Calculated properties

- Nb2VC3 in Immm: DFT-r2SCAN electronic density of states near the Fermi level (within about 0.4 eV) 0.446 states/eV per atom
- Zn6S5Se in P3m1, P substituting for S (site 5 of 5), 1 in 20: DFT-r2SCAN energy of substitution 2.56 eV
- MgCu2-type ScNi2, Sc-site Ta, substituted fraction x = 1/8: DFT-PBE electronic density of states near the Fermi level (within about 0.4 eV) 0.863 states/eV per atom
- triclinic TlInAl2Br8 in P-1, 2D sheet, number of layers: 2: rev-vdW-DF2 ionization potential (IP) 6.37 eV
- trigonal TaGe2 in P3_212: DFT (LDA) electronic density of states near the Fermi level (within about 0.4 eV) 0.323 states/eV per atom
- (0001) ilmenite-type LiNbO3 surface in R-3, 14.2 Å slab: r2SCAN+rVV10 calculated min. direct gap 4.428 eV; vs lab value: bulk LiNbO3 (R3c): smallest direct gap 4.12 eV (optical absorption)
- monoclinic BaZrAl4Si2Ge2 in P2/m: vdW-DF-C09 (remark: doubtful: the k-mesh, or the interpolation on it, may be too coarse) electronic density of states near the Fermi level (within about 0.4 eV) 0.371 states/eV per atom
- (11-20) rhombohedral NaYS2 surface in R-3m, 6.0 Å slab: DFT-r2SCAN surface energy 1.04 J m-2
- orthorhombic W4Ge3Si5 in Amm2, Ge-site Sn (site 2 of 3), substituted fraction x = 1/6: DFT-r2SCAN unit-cell parameter a 3.270 Å, b 6.550 Å, lattice parameter c 16.04 Å, mean dopant–neighbour distance over the 10 closest atoms 2.750 Å, ΔV/V (per-atom volumes) 2.056 %
- cubic Al4As3P in P-43m: DFT-PBE CBM effective mass 0.30 m_e
- wurtzite InAs in P63mc, (10-10) surface, 7.4 Å film: RPBE (remark: doubtful: it includes the strain energy of another functional's geometry) surface energy 0.32 J m-2; vs lab value: InAs (F-43m): surface energy 0.43 J/m² (single crystal, (110) face, indentation)
- (111) antifluorite Na2Te surface, 16.4 Å slab: DFT (LDA) surface energy 0.24 J m-2